Computed values

Formula, Symmetry, Case, Functional, Result, measured
ScHfAs, P4/nmm, -, DFT-PBEsol, "elastic modulus C33 223.6 GPa; elastic modulus C44 59.78 GPa; VRH Poisson's ratio 0.289; speed of sound (longitudinal, polycrystalline) 4.614 km s⁻¹; polycrystalline transverse sound velocity 2.512 km s⁻¹; Debye temperature from elastic constants 310.8 K", -
RbBeAs, P6₃/mmc, in the RbBeP lattice, DFT-r2SCAN, "elastic modulus C33 97.69 GPa; elastic modulus C44 21.98 GPa; VRH Poisson's ratio 0.240; speed of sound (longitudinal, polycrystalline) 5.056 km s⁻¹; polycrystalline transverse sound velocity 2.958 km s⁻¹; Debye temperature from elastic constants 346.2 K", -
MgCoGa, P4/nmm, -, DFT-HSE06, "elastic modulus C33 120.0 GPa; elastic modulus C44 14.67 GPa; VRH Poisson's ratio 0.298; speed of sound (longitudinal, polycrystalline) 4.847 km s⁻¹; polycrystalline transverse sound velocity 2.600 km s⁻¹; Debye temperature from elastic constants 343.9 K", -
In₂Al₄As₅Sb, P3m1, -, DFT-PBEsol, "elastic modulus C33 129.2 GPa; elastic modulus C44 25.88 GPa; VRH Poisson's ratio 0.284; empirical-model Hv 4.798 GPa; speed of sound (longitudinal, polycrystalline) 4.827 km s⁻¹; polycrystalline transverse sound velocity 2.653 km s⁻¹", -
ZrTe₂, P6₃mc, -, rVV10, elastic modulus C33 41.53 GPa; elastic modulus C44 8.40 GPa; VRH Poisson's ratio 0.277, -
ZnTe, P6₄22, -, DFT-r2SCAN, "elastic modulus C33 97.86 GPa; elastic modulus C44 32.15 GPa; VRH Poisson's ratio 0.261; speed of sound (longitudinal, polycrystalline) 3.914 km s⁻¹; polycrystalline transverse sound velocity 2.225 km s⁻¹; Debye temperature from elastic constants 249.5 K", "ZnTe (F-43m): Poisson's ratio 0.3, longitudinal speed of sound 3.8 km/s (298 K), Debye temperature 220 K (from elastic constants, from measured elastic constants)"
MgLi₂PbS₄, I4̄2m, -, DFT-r2SCAN, "elastic modulus C33 46.97 GPa; elastic modulus C44 22.44 GPa; VRH Poisson's ratio 0.316; speed of sound (longitudinal, polycrystalline) 4.241 km s⁻¹; polycrystalline transverse sound velocity 2.200 km s⁻¹; Debye temperature from elastic constants 258.4 K", -
K₂GeBr₆, I4/m, in the K₂GeCl₆ lattice, DFT-r2SCAN, elastic modulus C33 57.15 GPa; elastic modulus C44 2.44 GPa; VRH Poisson's ratio 0.433, -
SiSb₄Se₇, P3̄m1, -, BEEF-vdW, elastic modulus C33 11.97 GPa; elastic modulus C44 5.76 GPa; VRH Poisson's ratio 0.215, -
Nb₆FeSb₂, P6̄2m, -, DFT-r2SCAN, "elastic modulus C33 245.3 GPa; elastic modulus C44 66.38 GPa; VRH Poisson's ratio 0.329; speed of sound (longitudinal, polycrystalline) 5.541 km s⁻¹; polycrystalline transverse sound velocity 2.797 km s⁻¹; Debye temperature from elastic constants 355.2 K", -
Lu₄FeZn₃, P4/mmm, in the Sc₄FeZn₃ lattice, DFT-r2SCAN, "elastic modulus C33 158.4 GPa; elastic modulus C44 80.08 GPa; VRH Poisson's ratio 0.313; speed of sound (longitudinal, polycrystalline) 4.196 km s⁻¹; polycrystalline transverse sound velocity 2.190 km s⁻¹; Debye temperature from elastic constants 280.6 K", -
Sc₄Ag₂HgAl, R3̄m, -, DFT-PBEsol, "elastic modulus C33 164.3 GPa; elastic modulus C44 29.90 GPa; VRH Poisson's ratio 0.339; speed of sound (longitudinal, polycrystalline) 4.485 km s⁻¹; polycrystalline transverse sound velocity 2.213 km s⁻¹; Debye temperature from elastic constants 273.7 K", -
Zr3NbFe2, P4/mmm, on the lattice of Ti3NbFe2, DFT-PBEsol, "elastic modulus C33 315.4 GPa; elastic modulus C44 85.00 GPa; VRH Poisson's ratio 0.394; speed of sound (longitudinal, polycrystalline) 6.353 km s⁻¹; polycrystalline transverse sound velocity 2.656 km s⁻¹; Debye temperature from elastic constants 371.6 K", -
LaAuSi, P6₃mc, -, DFT-PBEsol, "elastic modulus C33 96.88 GPa; elastic modulus C44 44.58 GPa; VRH Poisson's ratio 0.303; speed of sound (longitudinal, polycrystalline) 4.128 km s⁻¹; polycrystalline transverse sound velocity 2.196 km s⁻¹; Debye temperature from elastic constants 258.4 K", -
HfNiC₂, P4/nmm, -, DFT-r2SCAN, "elastic modulus C33 546.3 GPa; elastic modulus C44 76.37 GPa; VRH Poisson's ratio 0.293; speed of sound (longitudinal, polycrystalline) 6.142 km s⁻¹; polycrystalline transverse sound velocity 3.323 km s⁻¹; Debye temperature from elastic constants 511.8 K", -
BaHgBi, P63/mmc, -, DFT-PBEsol, "elastic modulus C33 30.55 GPa; elastic modulus C44 19.30 GPa; VRH Poisson's ratio 0.351; speed of sound (longitudinal, polycrystalline) 2.249 km s⁻¹; polycrystalline transverse sound velocity 1.077 km s⁻¹; Debye temperature from elastic constants 111.7 K", -
Sn₃CuNi₂, R3̄c, -, DFT-r2SCAN, "elastic modulus C33 175.3 GPa; elastic modulus C44 77.69 GPa; VRH Poisson's ratio 0.314; speed of sound (longitudinal, polycrystalline) 4.593 km s⁻¹; polycrystalline transverse sound velocity 2.390 km s⁻¹; Debye temperature from elastic constants 307.1 K", -
Ti₂Te, P6₃/mmc, -, DFT-HSE06, "elastic modulus C33 239.3 GPa; elastic modulus C44 83.39 GPa; VRH Poisson's ratio 0.262; speed of sound (longitudinal, polycrystalline) 5.498 km s⁻¹; polycrystalline transverse sound velocity 3.122 km s⁻¹; Debye temperature from elastic constants 382.6 K", -
Ti₂Ni₄SnGa, P4/mmm, -, DFT-PBEsol, "elastic modulus C33 208.3 GPa; elastic modulus C44 51.66 GPa; VRH Poisson's ratio 0.361; speed of sound (longitudinal, polycrystalline) 5.431 km s⁻¹; polycrystalline transverse sound velocity 2.530 km s⁻¹; Debye temperature from elastic constants 358.3 K", -
Lu6O6SeS2, P-31m, -, DFT-PBEsol, "elastic modulus C33 222.3 GPa; elastic modulus C44 85.47 GPa; VRH Poisson's ratio 0.269; speed of sound (longitudinal, polycrystalline) 4.982 km s⁻¹; polycrystalline transverse sound velocity 2.803 km s⁻¹; Debye temperature from elastic constants 373.1 K", -
YSc₂InC, P4/mmm, -, DFT-HSE06, "elastic modulus C33 219.9 GPa; elastic modulus C44 75.68 GPa; VRH Poisson's ratio 0.166; speed of sound (longitudinal, polycrystalline) 6.473 km s⁻¹; polycrystalline transverse sound velocity 4.096 km s⁻¹; Debye temperature from elastic constants 491.1 K", -
ZnZrPd₂, P6₃/mmc, -, DFT-PBEsol, "elastic modulus C33 256.9 GPa; elastic modulus C44 39.09 GPa; VRH Poisson's ratio 0.363; speed of sound (longitudinal, polycrystalline) 4.905 km s⁻¹; polycrystalline transverse sound velocity 2.276 km s⁻¹; Debye temperature from elastic constants 299.2 K", -
BaMgF₂, R3̄m, -, DFT (LDA), "elastic modulus C33 76.27 GPa; elastic modulus C44 20.96 GPa; VRH Poisson's ratio 0.357; speed of sound (longitudinal, polycrystalline) 4.658 km s⁻¹; polycrystalline transverse sound velocity 2.199 km s⁻¹; Debye temperature from elastic constants 262.5 K", -
WPt4, I4/m, -, DFT-PBEsol, "elastic modulus C33 441.6 GPa; elastic modulus C44 163.1 GPa; VRH Poisson's ratio 0.321; speed of sound (longitudinal, polycrystalline) 4.721 km s⁻¹; polycrystalline transverse sound velocity 2.425 km s⁻¹; Debye temperature from elastic constants 327.9 K", -
ordered CdSe₀.₂₅Te₀.₇₅, P3m1, -, DFT-PBEsol, "elastic modulus C33 72.08 GPa; elastic modulus C44 11.64 GPa; VRH Poisson's ratio 0.355; speed of sound (longitudinal, polycrystalline) 3.260 km s⁻¹; polycrystalline transverse sound velocity 1.544 km s⁻¹; Debye temperature from elastic constants 161.7 K", -
Sr₂MgH₆, P3̄m1, -, DFT-r2SCAN, "elastic modulus C33 93.73 GPa; elastic modulus C44 40.72 GPa; VRH Poisson's ratio 0.172; speed of sound (longitudinal, polycrystalline) 5.635 km s⁻¹; polycrystalline transverse sound velocity 3.545 km s⁻¹; Debye temperature from elastic constants 506.7 K", -
Ti₂FeIr₂PdTl₂, P4̄m2, -, DFT-r2SCAN, "elastic modulus C33 261.3 GPa; elastic modulus C44 87.33 GPa; VRH Poisson's ratio 0.333; speed of sound (longitudinal, polycrystalline) 4.536 km s⁻¹; polycrystalline transverse sound velocity 2.268 km s⁻¹; Debye temperature from elastic constants 301.9 K", -
Hf₂Cu₂PbSiAs₂, P4̄m2, in the Hf₂Cu₂GeSiAs₂ lattice, DFT-r2SCAN, "elastic modulus C33 219.4 GPa; elastic modulus C44 74.08 GPa; VRH Poisson's ratio 0.284; speed of sound (longitudinal, polycrystalline) 5.007 km s⁻¹; polycrystalline transverse sound velocity 2.752 km s⁻¹; Debye temperature from elastic constants 361.7 K", -
YNiPb, P6₃/mmc, -, DFT-PBEsol, "elastic modulus C33 101.8 GPa; elastic modulus C44 54.60 GPa; VRH Poisson's ratio 0.314; speed of sound (longitudinal, polycrystalline) 3.847 km s⁻¹; polycrystalline transverse sound velocity 2.003 km s⁻¹; Debye temperature from elastic constants 243.2 K", -
TaW₇, I4/mmm, -, DFT-HSE06, "elastic modulus C33 560.6 GPa; elastic modulus C44 141.0 GPa; VRH Poisson's ratio 0.287; speed of sound (longitudinal, polycrystalline) 5.255 km s⁻¹; polycrystalline transverse sound velocity 2.874 km s⁻¹; Debye temperature from elastic constants 378.4 K", -
SrHfTeO₆, P312, -, DFT-r2SCAN, "elastic modulus C33 99.20 GPa; elastic modulus C44 40.97 GPa; VRH Poisson's ratio 0.294; speed of sound (longitudinal, polycrystalline) 5.130 km s⁻¹; polycrystalline transverse sound velocity 2.769 km s⁻¹; Debye temperature from elastic constants 375.6 K", -
Ba₂TaSnO₆, P4/mmm, -, DFT-PBEsol, "elastic modulus C33 200.8 GPa; elastic modulus C44 66.12 GPa; VRH Poisson's ratio 0.247; speed of sound (longitudinal, polycrystalline) 5.527 km s⁻¹; polycrystalline transverse sound velocity 3.204 km s⁻¹; Debye temperature from elastic constants 435.5 K", -